DFT results

DFT-HSE06 gives Mg2SrN2 [P-3m1] a total magnetic moment per atom of 0.00 Bohr magnetons per atom.

DFT-r2SCAN gives ordered Ga0.5Al0.5P [P-4m2] a total magnetic moment per atom of 0.00 Bohr magnetons per atom.

DFT-r2SCAN predicts that Ir2MgSc [Fm-3m] has a total magnetic moment per atom of 0.00 Bohr magnetons per atom.

DFT-r2SCAN gives RhGa15ON15 [Cm] a total magnetic moment per atom of 0.00 Bohr magnetons per atom.

DFT-r2SCAN gives Ga2Ba6O9 [I4/m] a total magnetic moment per atom of 0.00 Bohr magnetons per atom.

r2SCAN+rVV10 gives PtBa2 [R-3m] a total magnetic moment per atom of 0.00 Bohr magnetons per atom.

DFT-PBEsol predicts that TcTa11Ge24 [C222] has a total magnetic moment per atom of 0.00 Bohr magnetons per atom.

Measurements on BaRuO3 (3C cubic perovskite, Pm-3m) find a saturation moment per atom of 0.16 μB. DFT-r2SCAN gives barium ruthenium trioxide (BaRuO3) [P21/m] a total magnetic moment per atom of 0.00 Bohr magnetons per atom.

DFT-r2SCAN gives InPaO4 [C2/c] a total magnetic moment per atom of 0.00 Bohr magnetons per atom.

r2SCAN+D4 gives Sb3AsTe2 [P3m1] a total magnetic moment per atom of 0.00 Bohr magnetons per atom.

DFT-PBEsol predicts that TcLiP [P4/nmm] has a total magnetic moment per atom of 0.00 Bohr magnetons per atom.

DFT-r2SCAN gives Hf2OsC [R-3m] a total magnetic moment per atom of 0.00 Bohr magnetons per atom.